crystal  symmetry  experimental value  functional  result
Al3 Ga2 Ta2 Zn1  #115  -  DFT (r2SCAN)  bulk modulus 141 GPa
B2 Rh3 Sm1  #191  volume = 13.25 Å³/atom (diffraction)  DFT-PBE  volume 13.5 Å^3/atom
Br1 Se2 Tl5  #140  formation enthalpy = -384.3 kJ/mol (298 K, EMF)  HSE06+D3  enthalpy of formation -0.51 eV per atom
Ba  #225  -  DFT (r2SCAN)  magnetic moment 0.00 μB per atom
LaW2C2  I4/mmm  -  DFT (r2SCAN)  volume 17.6 Å^3/atom
Na1 Nb3 O8  #72  -  PBEsol, harmonic  lowest zone-centre optic phonon wavenumber calculated with PBEsol (negative when imaginary) 77 cm-1; highest Γ-point phonon frequency without LO-TO splitting (PBEsol) 837 cm-1; min ωph(q) over cell-doubling q (PBEsol, < 0 if imaginary) 61 cm-1; most negative phonon frequency (PBEsol, 0 if no imaginary modes) 0 cm-1; ω_max (PBEsol phonons) 857 cm-1; ⟨ωph⟩ from PBEsol 366 cm-1
Br6 Cu2 Mn1  #12  -  r2SCAN+U+rVV10  enthalpy of formation -0.62 eV per atom
Cd1 Cu1 F7 Na2  #74  -  DFT (r2SCAN)  enthalpy of formation -2.40 eV per atom